tetragonal Ra2Sr2SiGe (P-4m2, #115); HSE06 hybrid DFT (remark: doubtful); mh* (harmonic average over directions): 0.510 mₑ
tetragonal ZrNi2Si2 (I4/mmm, #139), ε_biax = +2% in the (001) plane; r2SCAN meta-GGA; lattice parameter along the a axis: 3.826 Å; unit-cell parameter c: 9.450 Å; mass density: 6.358 g/cm3; average nearest-neighbor distance: 2.395 Å; shortest center-to-vertex distance in the Zr coordination polyhedron: 2.945 Å; maximum first-shell bond length around zirconium: 3.040 Å [observed: unstrained ZrNi2Si2 (I4/mmm): a = 3.75, c = 9.68 Å (diffraction)]
TaNb2Co8Al (R3m), spins ferromagnetic; DFT-LDA; D(E) averaged from about 0.4 eV below to about 0.4 eV above EF: 1.327 states/eV per atom; largest local spin magnetic moment μ_spin: 0.000 μ_B
monoclinic C2H6Zn (P2_1/c, #14), pressurized to 2 GPa; rVV10 (remark: doubtful); mh* (harmonic average over directions): 1.926 mₑ
rhombohedral VB3 (R-3m, #166), under uniaxial strain of -1.6% in the [1-100] direction; DFT (PBEsol); mean atomic volume: 7.6 Å³ per atom
monoclinic C10H6O6 (C2/c, #15); r2SCAN+D3(BJ); lattice parameter along the a axis: 12.92 Å; unit-cell parameter c: 10.07 Å; mass density: 1.711 g/cm3; average nearest-neighbor distance: 1.172 Å; β (conventional cell): 96.78 °; maximum first-shell bond length around hydrogen: 1.077 Å [observed: a = 13.226, b = 6.747, c = 10.358 Å (296 K, X-ray diffraction, on the paper's own axes)]
monoclinic ScNbCoSi2 (C2/m, #12); DFT (PBEsol); formation enthalpy: -0.82 eV per atom
rhombohedral Rb3SbSeTe3 (R3m, #160); PET-OMat-S (machine-learned potential); c44: 5.13 GPa; VRH Poisson's ratio: 0.290; longitudinal sound speed in the polycrystalline material: 1.973 km s⁻¹; polycrystalline shear wave velocity: 1.072 km s⁻¹; Debye temperature (elastic): 101.2 K
Ag2FeCuSb2O8 (P-4); r2SCAN meta-GGA; lowest optical-branch frequency at the BZ center (negative for an imaginary mode): 34.31 1/cm
β-MnB, ε_biax = -0.75% in the (010) plane; r2SCAN-L; D(E) averaged from about 0.2 eV below to about 0.2 eV above EF: 0.381 states/eV per atom; spin polarization near the Fermi level: 26.56 %; largest local spin magnetic moment μ_spin: 2.089 μ_B
Li3Sn (Fm-3m); PET-MAD-S 1.6 (machine-learned potential); GH: 16.63 GPa; Young's modulus (Voigt–Reuss–Hill average): 42.03 GPa; c11: 36.52 GPa; c12: 26.17 GPa; c44: 34.39 GPa; VRH Poisson's ratio: 0.264
rhombohedral Sr3Rh7Cu2 (R-3m, #166); BEEF-vdW; theoretical energy band gap: 0.00 eV